Simulation summary

HSEsol gives cubic AlNiPb (F-43m) a density of states within about 0.2 eV of the Fermi level of 0.265 states/eV per atom and a mean Fermi velocity of 12.29 10⁵ m/s.

PBEsol gives hexagonal Mn5Pt (P-62m) a density of states within about 0.2 eV of the Fermi level of 1.225 states/eV per atom, a shear modulus (Hill average) of 152.8 GPa, a Young's modulus (Hill average) of 394.1 GPa, an elastic constant C11 of 497.8 GPa, an elastic constant C12 of 244.4 GPa and an elastic constant C13 of 182.8 GPa.

r²SCAN gives tetragonal IrNiRu4Ta2 (P4/mmm) a density of states within about 0.2 eV of the Fermi level of 0.942 states/eV per atom.

r²SCAN gives tetragonal Gd2InZn2 (P4/mbm) a density of states within about 0.2 eV of the Fermi level of 0.517 states/eV per atom, a spin polarisation near the Fermi level of -31.55 %, a shear modulus (Hill average) of 37.37 GPa, a Young's modulus (Hill average) of 94.30 GPa, an elastic constant C11 of 119.4 GPa and an elastic constant C12 of 25.43 GPa.

r²SCAN gives CaIr2Sn7 (I4/mmm) a density of states within about 0.2 eV of the Fermi level of 0.370 states/eV per atom, a shear modulus (Hill average) of 26.84 GPa, a Young's modulus (Hill average) of 72.56 GPa, an elastic constant C11 of 129.7 GPa, an elastic constant C12 of 71.00 GPa and an elastic constant C13 of 57.03 GPa.

LDA predicts that orthorhombic AuPdV (Pmmm) has a density of states within about 0.2 eV of the Fermi level of 0.799 states/eV per atom.

HSE06 gives Mg2Co2Pb (P4/mbm) (remark: doubtful: the cell isn't fully relaxed) a density of states within about 0.2 eV of the Fermi level of 0.220 states/eV per atom, a spin polarisation near the Fermi level of -2.93 % and a largest spin moment on one atom of 2.002 μB.

r²SCAN predicts that rock-salt CTa (biaxial ε_∥ = +1.6%, (001) plane) has a density of states within about 0.2 eV of the Fermi level of 0.306 states/eV per atom, a mean Fermi velocity of 9.891 10⁵ m/s and a mean in-plane stress, positive in tension of 12.59 GPa.

TPSS predicts that cubic AgNi4Pd (F-43m) has a density of states within about 0.2 eV of the Fermi level of 1.372 states/eV per atom.

LDA predicts that trigonal S2Se4TaW2 (P3m1) (pressure: 2 GPa) has a density of states within about 0.2 eV of the Fermi level of 0.308 states/eV per atom.

Experimentally, Mn3Sn (hexagonal, AB-stacked breathing kagome, P63/mmc) at ambient pressure has an ordered moment of 3 μB (for Mn, neutron diffraction). PBEsol+SOC gives Ni3Sn-type Mn3Sn (pressure: 2 GPa) a density of states within about 0.2 eV of the Fermi level of 0.809 states/eV per atom, a largest spin moment on one atom of 3.136 μB and a largest orbital moment on one atom, in size of 0.010 μB.

HSE06 gives triclinic OsRuZr8 (P-1) a density of states within about 0.2 eV of the Fermi level of 0.858 states/eV per atom.